First-principles data

compound  symmetry  system  functional  remark  result  observed
VMoC2  R-3m  at 9 GPa  PBE  -  volume 9.5 Å³/atom  -
AuGaO<sub>3</sub>  C2/c, #15  -  PBEsol  -  calculated band gap 1.25 eV  -
Sn3Si  P3m1  -2.25% uniaxial strain along [0001], other dimensions held  PBEsol  -  density of states within about 0.2 eV of the Fermi level 0.092 states/eV per atom; energy relative to the unstrained cell 5.416 meV/atom; uniaxial stress, positive in tension -2.560 GPa  -
A-type lutetium oxide  -  under biaxial strain of -0.75% in the (0001) plane  PBE+D3  -  volume 12.8 Å³/atom  unstrained Lu2O3 (I213): volume = 13.94 Å³/atom (diffraction)
NbN (niobium nitride)  P6<sub>3</sub>mc, #186  -  PW91  -  density of states within about 0.2 eV of the Fermi level 0.300 states/eV per atom; mean Fermi velocity 3.170 10⁵ m/s  -
ScAl5N6  C2/m  -2% uniaxial strain along [010]  PET-OMat-S+D3(BJ) (machine-learned potential)  -  energy relative to the unstrained cell 5.595 meV/atom; uniaxial stress, positive in tension -10.39 GPa  -
zinc-blende gallium arsenide  F-43m, #216  -  MACE-MPA-0 (machine-learned potential)  -  shear modulus (Hill average) 33.21 GPa; Young's modulus (Hill average) 85.06 GPa; elastic constant C11 91.98 GPa; elastic constant C12 50.91 GPa; elastic constant C44 45.84 GPa  shear modulus = 46.6 GPa, Young's modulus = 119 GPa (single crystal), C11 = 121.1 GPa, C12 = 53.8 GPa (zincblende, 300 K, recommended value), C44 = 59.4 GPa (zinc blende)
Co<sub>7</sub>Fe<sub>2</sub>MnPt<sub>2</sub>  Pmm2, #25  -  PBE  -  volume 12.2 Å³/atom  -
Ge3SnO8  C2/m  -  PBE  -  mean electron mass 0.19 m_e  -
BaCoOS  Cmcm, #63  +2.25% strain applied along the [010] axis  PBEsol  -  net moment 0.71 μB/atom  -
Mo<sub>3</sub>N<sub>8</sub>Ta<sub>4</sub>W  C2/m, #12  ε<sub>biax</sub> = +2.25% in the (010) plane, all other strains zero  PET-OMat-S (machine-learned potential)  -  energy relative to the unstrained cell 26.67 meV/atom; mean in-plane stress, positive in tension 17.22 GPa  -
ordered Si<sub>0.5</sub>Sn<sub>0.5</sub>  Pm-3m, #221  -  r2SCAN  -  density 5.840 g/cm³; mean distance to the nearest neighbour 3.004 Å; lattice constant a 3.469 Å; shortest distance from Sn to another atom 3.004 Å  -
GaP (gallium phosphide)  R-3m, #166  under biaxial strain of +2% in the (11-20) plane  AM05  -  energy relative to the unstrained cell 8.805 meV/atom; mean in-plane stress, positive in tension 3.258 GPa  -
B1 potassium hydride  -  -  HSE06@PBE  -  calculated smallest direct gap 4.480 eV  -
ordered Mg<sub>0.5</sub>Cd<sub>0.5</sub>S  P3m1, #156  -  LDA  without LO-TO splitting  top optical phonon 340 cm-1  -
Ag<sub>5</sub>Au<sub>3</sub>  Pm, #6  -  SevenNet-0 (machine-learned potential)  -  energy of formation -0.03 eV/atom  -
CdPbSe<sub>2</sub>  R-3m, #166  -  SevenNet-l3i5 (machine-learned potential)  -  energy of formation -0.53 eV/atom  -
AlMo  Cmmm, #65  -  LDA  -  volume 14.7 Å³/atom  -
CGe<sub>7</sub>  P-43m, #215  -  LDA  doubtful: it includes the strain energy of another functional's geometry  energy of formation 0.33 eV/atom  -
ZrO2  P42/nmc  -2.4% biaxial strain in the (001) plane  rigid-ion Morse (force field)  doubtful  volume 10.6 Å³/atom  unstrained ZrO2 (P42/nmc): volume = 11.16 Å³/atom (diffraction)
ordered ZnS<sub>0.5</sub>Se<sub>0.5</sub>  P-4m2, #115  under biaxial strain of +1% in the (001) plane  WC  -  calculated band gap 1.32 eV  -
Mg<sub>3</sub>P<sub>2</sub> (magnesium phosphide)  Pn-3m, #224  ε<sub>biax</sub> = +1.5% in the (111) plane, all other strains zero  SevenNet-0 (machine-learned potential)  without LO-TO splitting  top optical phonon 314 cm-1  -
ordered Sr<sub>0.5</sub>Ca<sub>0.5</sub>O  Pnma, #62  -  PBEsol  -  mean electron mass 0.40 m_e  -
Cd2ZnSeTe2  P3m1  +1.6% biaxial strain in the (10-10) plane, other dimensions held  PBEsol  -  energy relative to the unstrained cell 4.410 meV/atom; mean in-plane stress, positive in tension 1.588 GPa  -